Simulation summary

Calculations on HfO6SnSr2 (space group I4/m, No. 87) with GGA-PBEsol yield an energy of formation of -2.94 eV per atom.

Calculations on Lu2P3Rb3 (space group R-3m, No. 166) with GGA-PBEsol yield an energy of formation of -0.41 eV per atom.

With GGA-PBE, we obtain for Si2TaZr (space group R-3m, No. 166) an energy of formation of -0.39 eV per atom.

With GGA-PBE, we obtain for B2CrIr5Mg2 (space group P4/mbm, No. 127) an energy of formation of -0.41 eV per atom.

Calculations on FeMnNi (space group P3m1, No. 156) with PET-OMat-S (machine-learned potential) yield an energy of formation of 0.04 eV per atom.

With MACE-MPA-0 (machine-learned potential), we obtain for C2N4Ti3W3 (space group P3m1, No. 156) an energy of formation of -0.82 eV per atom.

Calculations on AlLa2O6Sc (space group P4/mmm, No. 123) with GGA-PBE yield an energy of formation of -3.31 eV per atom.

With PET-MAD-S 1.6 (machine-learned potential), we obtain for Ta3Nb3AsP5 (space group Cm) an energy of formation of -1.00 eV per atom.

With GGA-PBEsol, we obtain for LaH2Cl (space group P6/mmm) an energy of formation of -1.20 eV per atom.

Calculations on ScInN2 (space group Pna21) with rev-vdW-DF2 (remark: doubtful: it includes the strain energy of another functional's geometry) yield an energy of formation of -0.89 eV per atom.

With GGA-PBE, we obtain for CoGa4Sm (space group Cmcm, No. 63) an energy of formation of -0.50 eV per atom.

Calculations on YInN2 (space group R-3m) with rev-vdW-DF2 yield an energy of formation of -0.93 eV per atom.

Calculations on Ge2Te5V2 (space group P-3m1, No. 164) (P-3m1 chemical order, 0% hetero-pairs) with vdW-DF-C09 (remark: doubtful: it includes the strain energy of another functional's geometry) yield an energy of formation of -0.05 eV per atom.

Calculations on InN3Sc2 (space group C2/m, No. 12) with LDA (remark: doubtful: it includes the strain energy of another functional's geometry) yield an energy of formation of -1.51 eV per atom.

Calculations on SSe3WZr (space group P3m1, No. 156) with rSCAN (remark: doubtful: it includes the strain energy of another functional's geometry) yield an energy of formation of -0.96 eV per atom.

With GGA-PBEsol, we obtain for GeO4Si (space group P63mc, No. 186) an energy of formation of -2.10 eV per atom.

With GGA-PBE, we obtain for Nb2VGe2 (space group P4/mbm) an energy of formation of -0.36 eV per atom.

Calculations on TaNbVN3 (space group P-6) with PET-OMat-S (machine-learned potential) yield an energy of formation of -1.02 eV per atom.

When PtGe (Pnma) is measured, the formation enthalpy is -90.79 kJ/mol (direct synthesis calorimetry). Calculations on orthorhombic platinum monogermanide with GGA-PBEsol yield an energy of formation of -0.51 eV per atom.

Calculations on NbO6SnSr2 (space group Fm-3m, No. 225) with LDA (remark: doubtful: it includes the strain energy of another functional's geometry) yield an energy of formation of -2.85 eV per atom.

With GGA-PBEsol, we obtain for AsAuClP (space group R3m, No. 160) an energy of formation of 0.15 eV per atom.

Calculations on copper(I) fluoride (space group P63mc, No. 186) with LAK (remark: doubtful: it includes the strain energy of another functional's geometry) yield an energy of formation of -1.32 eV per atom.

In experiments on AlPt3 (P4/mbm), the formation enthalpy is -280 kJ/mol (quoted from the de Boer 1988 and Pretorius 1991 compilations). With SCAN, we obtain for L12 AlPt3 (remark: doubtful: it includes the strain energy of another functional's geometry) an energy of formation of -0.86 eV per atom.

Calculations on GaInSSe (space group R3m, No. 160) with r²SCAN+D3(BJ) yield an energy of formation of -0.70 eV per atom.